DFT results

[DFT (r2SCAN)] Nb4Fe2N [#227]: magnetisation = 0.56 T, spin polarisation at Fermi level = -49 %
[DFT (r2SCAN)] Zr2FeCo3 [#166]: magnetisation = 0.71 T, spin polarisation at Fermi level = 7 %
[DFT (r2SCAN)] Ba2Zn5Sn [#63]: magnetisation = 0.023 T, spin polarisation at Fermi level = 6 %
[DFT (r2SCAN)] Co2Ni8Pt [#12]: magnetisation = 0.95 T, spin polarisation at Fermi level = -73 %
[DFT (r2SCAN)] Eu(OH)Cl [P63mc]: magnetisation = 1.13 T
[DFT (r2SCAN)] TiNb3Cr8 [#156]: magnetisation = 0.010 T, spin polarisation at Fermi level = 4 %
[DFT (r2SCAN)] Pu2TcH6 [Fm-3m]: magnetisation = 1.31 T, spin polarisation at Fermi level = 100 %
[DFT (r2SCAN)] FeRhPt2 [P4/mmm]: magnetisation = 0.95 T, spin polarisation at Fermi level = 24 %
[DFT (r2SCAN)] Rh8In [#139]: magnetisation = 0.31 T, spin polarisation at Fermi level = -5 %
[r2SCAN+U] K4Fe3F12 [#12]: magnetisation = 0.26 T; vs experimental value: K4Fe3F12 (R-3m): net moment 0.285 μB/atom (at 10 K, by magnetisation and neutron diffraction, on a powder)
[r2SCAN+U] RaMn2F6 [#162]: magnetisation = 0.75 T
[DFT (r2SCAN)] MnFeCoSi [F-43m]: magnetisation = 1.08 T, spin polarisation at Fermi level = 98 %; vs experimental value: saturation moment per atom 0.925 μB (quaternary Heusler, Y-type (LiMgPdSn))